Q: What does PBE+rVV10L give for the (100) surface of Ga3As2Sb (space group Imm2) (8.3 Å film)?
A: The calculated energy gap is 0.8 eV.

Q: What does GGA-PBEsol give for the (112̄0) surface of KBiS₂ (potassium bismuth sulfide) (space group R3̄m) (6.1 Å thick film)?
A: The E_surf is 0.6 J/m2.

Q: What does GGA-PBE give for the neutral Si_Pt defect in BaPtSi (space group P2₁3) (24 atoms per supercell)?
A: The electronic DOS in a window of about ±0.4 eV centered on the Fermi energy is 0.360 states/eV per atom.

Task: estimate the GGA-PBEsol result for the (112̄0) CoAl₂ surface (space group P3̄m1) (5.5 Å thick film).
Answer: magnetization M 0.3 μ_B/atom

Task: estimate the PET-OMAD-S (machine-learned potential) result for MgCdAl2In2S8 (space group Imm2).
Answer: E_f -0.9 eV/atom

Q: What does PBE+D3 give for AlAs (aluminum arsenide)?
A: The calculated direct gap Eg,dir is 2.138 eV.
In experiments on it, the smallest direct gap is 3.02 eV (zincblende, 300 K).

Q: What does optB88-vdW give for the (110) monoclinic yttrium niobate surface (9.6 Å thick film) (remark: doubtful: it includes the strain energy of another functional's geometry)?
A: The E_surf is 1.4 J/m2.

Q: What does GGA-PBEsol give for the Cl_Te defect in In₂CTe (space group R3m) (1 out of 7) (remark: doubtful)?
A: The electronic DOS in a window of about ±0.4 eV centered on the Fermi energy is 0.151 states/eV per atom.

Q: What does GGA-PBEsol give for the (110) Heusler Co₂MnGa surface (6.0 Å thick film)?
A: The E_surf is 2.4 J/m2.

Q: What does AM05 give for the neutral V_Al defect (site 2 of 3) in ordered In₀.₅Al₀.₅P₀.₅As₀.₅ (space group Pm) (relative to the pure elements, supercell of 24 atoms) (remark: doubtful: it includes the strain energy of another functional's geometry)?
A: The energy of formation is 4.1 eV.

Task: estimate the DFT-LDA result for the (010) ZrTaN₂ surface (space group C2/m) (6.1 Å thick film).
Answer: electronic DOS in a window of about ±0.2 eV centered on the Fermi energy 0.514 states/eV per atom

Q: What does GGA-PBEsol give for GePb3C3Sn (space group P3m1)?
A: The electronic DOS in a window of about ±0.2 eV centered on the Fermi energy is 0.185 states/eV per atom.

Q: What does PBE+D3(BJ) give for Te substituting for S in In3GaSe3S (space group P3m1) (1 in 4)?
A: The unit cell dimension a is 3.946 Å, the unit-cell edge length c is 16.77 Å, the ⟨dNN⟩ (dopant site, 3-fold coordination) is 2.806 Å and the per-atom volume change ΔV/V0 is 2.666 %.

Task: estimate the WC result for a vanadium-for-P substitution in high-temperature tetragonal niobium oxyphosphate (1 out of 4).
Answer: calculated largest spacing between adjacent energy levels near the Fermi level 2.452 eV and calculated HOMO-LUMO energy gap ΔEHL 2.452 eV

Task: estimate the GGA-PBE result for ScGaIn₂O₆ (space group R3).
Answer: electron band mass 0.27 mₑ

Task: estimate the GGA-PBE result for the (112̄0) hexagonal yttrium oxysulfide surface (space group P3̄m1) (5.7 Å thick film).
Answer: valence band maximum below the vacuum level 4.2 eV

Q: What does SCAN give for a (001)-oriented film of Ta₃Ge₂Si₄ (~13 Å thick ({0001} of the parent hexagonal lattice))?
A: The calculated energy gap is 0.0 eV.

Task: estimate the GGA-PBEsol result for the (110) β-silicon carbide surface (H-capped slab of thickness 6.2 Å).
Answer: valence band maximum below the vacuum level 5.1 eV

Task: estimate the WC result for the neutral V_Ga defect (site 2 of 2) in GaBSb₂ (space group P3m1) (32 atoms per supercell).
Answer: electronic DOS in a window of about ±0.4 eV centered on the Fermi energy 0.156 states/eV per atom

Q: What does TPSS give for BaSe₃ (barium triselenide) (space group P4̄2₁m)?
A: The calculated largest spacing between adjacent energy levels near the Fermi level is 1.121 eV and the calculated HOMO-LUMO energy gap ΔEHL is 1.121 eV.
Experimentally, BaSe3 (P-421m) has a band gap of 1.6 eV (powder, optical absorption edge).

Task: estimate the GGA-PBE result for CoCu3 (space group Pm-3m).
Answer: D_calc 8.811 g/cc, average nearest-neighbor distance ⟨dNN⟩ 2.552 Å, unit cell dimension a 3.610 Å, average distance from Cu to its 12 nearest neighbors 2.552 Å and average distance from Co to its 12 nearest neighbors 2.552 Å

Task: estimate the GGA-PBE result for the (101̄1) LaAl₂Pb₂ surface (space group P3̄m1) (10.9 Å thick film).
Answer: average nearest-neighbor distance ⟨dNN⟩ 2.946 Å, extent of the slab's atomic coordinates along the surface normal 9.027 Å and shortest interatomic distance 2.864 Å

Task: estimate the SevenNet-l3i5 (machine-learned potential) result for Zr₃Cu₂Pd₂Si₂ (space group Amm2).
Answer: atomic volume 16 Å³/atom

Task: estimate the r2SCAN meta-GGA result for AlBP2 (space group P-4m2) (remark: doubtful: it includes the strain energy of another functional's geometry).
Answer: mixing energy relative to BP and AlP in the F4̄3m structure 278.2 meV/atom

Q: What does r2SCAN meta-GGA give for the (112̄0) PbSnSe₂ surface (space group R3̄m) (13.0 Å thick film)?
A: The E_vac − E_CBM is 3.6 eV.

Q: What does PBE+D3(BJ) give for a sheet of InAlS3 (space group Cm) (3 layers) (remark: doubtful)?
A: The valence band maximum below the vacuum level is 6.5 eV.

Task: estimate the GGA-PBE result for the (100) surface of Si5C (space group Imm2) (5.3 Å film).
Answer: electronic DOS in a window of about ±0.2 eV centered on the Fermi energy 0.550 states/eV per atom

Q: What does RPBE give for the neutral V_Nb defect in delta′-niobium nitride (space group P6₃/mmc) (36 atoms per supercell)?
A: The electronic DOS in a window of about ±0.4 eV centered on the Fermi energy is 0.270 states/eV per atom.

Q: What does GGA-PBEsol give for the (112̄0) InAl₂BP₄ surface (space group P3m1) (7.5 Å thick film)?
A: The E_surf is 0.4 J/m2.

Q: What does GGA-PBEsol give for a (100) film of TiSi (about 11 Å thick, with Ta for the outermost Ti)?
A: The work function Φ is 4.0 eV.

Q: What does PET-OMat-S (machine-learned potential) give for P substituting for S in NbWS2Se2 (space group P-6m2) (1 in 8) (remark: doubtful: it includes the strain energy of another functional's geometry)?
A: The substitutional energy is 1.2 eV.

Q: What does PBE+D3(BJ) give for the Te_As defect in rhombohedral arsenic (1 out of 32) (remark: doubtful: it includes the strain energy of another functional's geometry)?
A: The substitutional energy is 0.7 eV.